{"formula": "W-Co compound WCo2", "sg": "#71", "xc": "rev-vdW-DF2", "net moment [μB/atom]": 0.25}
{"formula": "stannite SnMnCu2Se4", "sg": "#121", "case": "+1% biaxial strain parallel to (001)", "xc": "DFT (r2SCAN)", "net moment [μB/atom]": 0.62}
{"formula": "lead manganese iodide (Pb2MnI6)", "sg": "#162", "xc": "r2SCAN+rVV10", "net moment [μB/atom]": 0.56}
{"formula": "Co-Ni-Ag compound Co2Ni3Ag", "sg": "#123", "case": "+1.5% (001) biaxial strain, out-of-plane dimension fixed", "xc": "DFT (r2SCAN)", "net moment [μB/atom]": 0.99}
{"formula": "Ag2MnPbS4", "sg": "I-42m", "xc": "DFT (PBEsol)", "net moment [μB/atom]": 0.38}
{"formula": "Ti-Co-Al compound TiCoAl2", "sg": "#123", "xc": "hybrid DFT (HSE06)", "net moment [μB/atom]": 0.41}
{"formula": "MgSc3Co2", "sg": "P4/mmm", "xc": "DFT (r2SCAN)", "net moment [μB/atom]": 0.18}
{"formula": "Mg3Ru2Ag", "sg": "P4/mmm", "xc": "hybrid DFT (HSE06)", "net moment [μB/atom]": 0.32}
{"formula": "MnCo2Pt", "sg": "P4/mmm", "xc": "DFT (PBEsol)", "net moment [μB/atom]": 0.69}
{"formula": "Ni-Au compound Ni2Au", "sg": "#139", "xc": "DFT (LDA)", "net moment [μB/atom]": 0.32}
{"formula": "CaRhP", "sg": "P63/mmc", "case": "on the lattice of CaAuP", "xc": "hybrid DFT (HSE06)", "net moment [μB/atom]": 0.00}
{"formula": "orthorhombic CuGeO3", "sg": "Pmma", "xc": "DFT (LDA)", "remark": "not the ground state", "net moment [μB/atom]": 0.11}
{"formula": "vanadium titanium molybdenum telluride (VTiMo2Te8)", "sg": "#25", "xc": "rVV10", "net moment [μB/atom]": 0.06}
{"formula": "silver cobalt phosphide (AgCoP)", "sg": "#216", "case": "cell parameters taken from RhCoP", "xc": "HSE12s", "net moment [μB/atom]": 0.57}
{"formula": "VNi2", "sg": "Cmcm", "xc": "DFT (LDA)", "net moment [μB/atom]": 0.05}
{"formula": "TiAl3-type Pd3V", "case": "+2% biaxial strain parallel to (001)", "xc": "DFT (r2SCAN)", "net moment [μB/atom]": 0.37}
{"formula": "hafnium rhenium platinum selenide (HfRePtSe6)", "sg": "#156", "xc": "r2SCAN+rVV10", "net moment [μB/atom]": 0.29}
{"formula": "rhombohedral FeLaO3", "case": "-2% axial strain in the [0001] direction", "xc": "PBEsol+SOC", "net moment [μB/atom]": 0.71, "observed": "unstrained FeLaO3 (orthorhombic perovskite, Pnma): saturation moment per atom = 0.0088 μB (single crystal, in a saturating field, weak ferromagnetic moment of canted antiferromagnet, bulk)"}
{"formula": "iron vanadium oxide (FeVO4)", "sg": "#22", "xc": "DFT (r2SCAN)", "net moment [μB/atom]": 0.00}
{"formula": "half-Heusler NbCoSb", "case": "cell parameters taken from CoZnSb", "xc": "HISS", "remark": "doubtful: the cells may be in different spin or electronic states, so their differences needn't come from the stated change", "net moment [μB/atom]": 0.33}
{"formula": "V-In compound V3In", "sg": "#223", "case": "cell parameters taken from Ta3In", "xc": "hybrid DFT (HSE06)", "net moment [μB/atom]": 1.04}
{"formula": "VCu3", "sg": "Pm-3m", "xc": "r2SCAN+SOC", "net moment [μB/atom]": 0.83}
{"formula": "Ni5Ge", "sg": "C2/m", "xc": "AM05", "net moment [μB/atom]": 0.11}
{"formula": "CeCuGe", "sg": "P63/mmc", "case": "+1.6% biaxial strain in the (0001) plane, other dimensions held", "xc": "AM05+SOC", "net moment [μB/atom]": 0.29, "observed": "unstrained CeCuGe (P63/mmc): saturation moment per atom = 0.4 μB (powder, 4.2 K, magnetization to 35 T extrapolated to zero field)"}